First-principles data

CdMgSe₃Zn in #186 was studied in DFT-HSE06, where its volume equals 26 Å^3/atom.
Pd₅Ti₃ in #123 (at 10 GPa) was studied in DFT-HSE06, where its volume equals 15 Å^3/atom.
AgC₂Rb in #131 was studied in DFT-HSE06, where its volume equals 28 Å^3/atom.
Within DFT-PBEsol, Cd2SnSe3S in Cc is found to have a volume of 28 Å^3/atom.
Within DFT-r2SCAN, Cu₂Pd₅Sb in #139 is found to have a volume of 15 Å^3/atom.
Within r2SCAN+D4, Hg2SiSe4 in I-42m is found to have a volume of 28 Å^3/atom.
C₄H₄N₆S₂ in #15 was studied in r2SCAN+rVV10, where its volume equals 11 Å^3/atom. Experimentally, it has a volume of 11.82 Å³/atom (293 K, diffraction).
Al₂Se₄Zn in #160 was studied in r2SCAN+D3(BJ), where its volume equals 23 Å^3/atom. Experimentally, Al2Se4Zn (I-4) has a volume of 23.58 Å³/atom (diffraction).
Co₂Si₃Ti₃ in #63 (uniaxial [010] strain of -2.4%) was studied in DFT-PBEsol, where its volume equals 13 Å^3/atom.
Within PET-MAD-S 1.6 (machine-learned potential), FrRb₂TaTe₄ in #111 (P222 chemical order, 67% hetero-pairs) is found to have a volume of 46 Å^3/atom.
CoMo in #62 was studied in MACE-MPA-0 (machine-learned potential), where its volume equals 13 Å^3/atom.
Ag₉Cu in #12 (at 16 GPa) was studied in DFT-r2SCAN, where its volume equals 15 Å^3/atom.
F₆FeK in #148 was studied in DFT-PBEsol, where its volume equals 14 Å^3/atom.
Within DFT-r2SCAN, ordered In₀.₇₅Al₀.₂₅As₀.₅Sb₀.₅ in #115 (uniaxial [100] strain of +1.2%) is found to have a volume of 30 Å^3/atom.
Within DFT (LDA), demicheleite-(Br) (BiBrS) in #62 is found to have a volume of 26 Å^3/atom. As measured, it has a volume of 26.00 Å³/atom (diffraction).
FHMg in #109 was studied in DFT-PBEsol, where its volume equals 11 Å^3/atom.
Within DFT-PBEsol, Co2Pt4AuCu in P4mm (+1.5% biaxial strain in the (110) plane) is found to have a volume of 14 Å^3/atom.
B2 YZn was studied in DFT-PBEsol, where its volume equals 22 Å^3/atom. Experimentally, it has a volume of 22.56 Å³/atom (diffraction).
GePd₂ in #194 was studied in DFT-PBEsol, where its volume equals 15 Å^3/atom.
Within DFT-r2SCAN, GaN₆Sc₄Y in #10 (uniaxial [100] strain of +4.5%) is found to have a volume of 12 Å^3/atom.
Ag₃Cu₅ in #10 (under biaxial strain of -1.5% in the (001) plane) was studied in PET-OMat-S (machine-learned potential), where its volume equals 14 Å^3/atom.
AlLaO₆ScY in #146 (uniaxial [112̄0] strain of -1.5%) was studied in DFT-r2SCAN, where its volume equals 12 Å^3/atom.
Within r2SCAN+D3(BJ), 1T-Te₂Ti (under biaxial strain of -2% in the (112̄0) plane) is found to have a volume of 26 Å^3/atom. Experimentally, unstrained Te2Ti (P-3m1) has a volume of 26.76 Å³/atom (diffraction).
Al2SeS in R3m was studied in rev-vdW-DF2, where its volume equals 23 Å^3/atom.